First-principles data

[MACE-MPA-0 (machine-learned potential)] hexagonal MgNi2Al (P63/mmc, No. 194): ΘD (elastic) = 447.4 K
[DFT-PBEsol] trigonal RbCrTe2O8 (P-3, No. 147): magnetic moment = 0.25 Bohr magnetons per atom
[DFT-PBEsol] rhombohedral Zr5Se8 (R-3m, No. 166), fixed Zr5S8 cell: DOS within ~0.4 eV of EF = 0.375 states/eV per atom
[TM] orthorhombic NiAg (Pmma, No. 51), in the ferromagnetic phase: magnetic moment = 0.16 Bohr magnetons per atom
[DFT-PBEsol] rhombohedral AlCo3Ag (R3m, No. 160): cell volume per atom = 12.3 Å^3/atom
[r2SCAN-L] C7H7IN2Te (P-1), at 2 GPa: calculated direct gap Eg,dir = 2.526 eV
[DFT-HSE06] Sn4Ge7C5 (Pm): calculated bandgap energy = 0.00 eV
[MACE-MPA-0 (machine-learned potential)] rhombohedral IrPdGe2Si2 (R-3m, No. 166): formation energy per atom = -0.23 eV/atom
[DFT-HSE06] orthorhombic Cs3TaO2S2 (Imm2, No. 44): calculated direct gap Eg,dir = 4.096 eV
[DFT-HSE06] cubic Ba4Al6O12S (I-43m, No. 217): formation energy per atom = -3.15 eV/atom
[DSH] tetragonal SrGdF5 (P4/mmm, No. 123): highest spin magnetic moment among all atomic sites = 6.911 μB
[DFT (LDA)] monoclinic LuScGe2O7 (C2, No. 5): calculated direct gap Eg,dir = 3.953 eV
[r2SCAN+D3(BJ)] monoclinic SnSeTe (P21/m, No. 11): density = 6.103 g/cm3, mean NN distance = 2.798 Å, a = 6.207 Å, b-axis lattice constant = 4.101 Å, unit-cell parameter c = 7.107 Å, cell angle beta (conventional cell) = 101.9 °
[LAK] CoV (Pm-3m), -1% uniaxial strain along [110]: cell volume per atom = 12.7 Å^3/atom
[DFT-PBEsol] rhombohedral K4NiP2 (R-3m, No. 166), fixed K4PtP2 cell: highest spin magnetic moment among all atomic sites = 0.846 μB
[MACE-MPA-0 (machine-learned potential)] tetragonal AgFeRh4Al2 (P4/mmm, No. 123): softest optical mode frequency at q = 0 (negative if unstable) = 100.8 cm-1
[DFT-HSE06] tetragonal Zr2AgNi3In2 (P-4m2, No. 115), uniaxially strained by -1.5% along [001]: calculated bandgap energy = 0.00 eV
[GFN1-xTB (tight binding)] rhombohedral Ti3O (R32, No. 155), at 6 gigapascals: DOS within ~0.4 eV of EF = 2.951 states/eV per atom
[DFT-HSE06] Mg3RuPd2Ge3 (P-62m): DOS within ~0.2 eV of EF = 0.354 states/eV per atom
[HSE06+D3(BJ)] monoclinic C12H6Se6 (C2/c, No. 15): electron band mass = 1.45 mₑ
[DFT-r2SCAN] perovskite YRuO3: DOS within ~0.4 eV of EF = 0.365 states/eV per atom, DOS spin polarization near EF = -74.20 %, highest spin magnetic moment among all atomic sites = 0.773 μB; vs measured: ordered moment = 0.33 μB (for Ru, 1.7 K, neutron powder diffraction)
[PET-OMat-S (machine-learned potential)] cubic PuZn2 (Fd-3m, No. 227): formation energy per atom = -0.23 eV/atom
[r2SCAN+rVV10] PbBi2O6 (P-31m): electron band mass = 0.38 mₑ
[SevenNet-l3i5 (machine-learned potential)] hexagonal Ba2Zn2GeSn (P-6m2, No. 187), uniaxially strained by +3% along [0001]: cell volume per atom = 31.0 Å^3/atom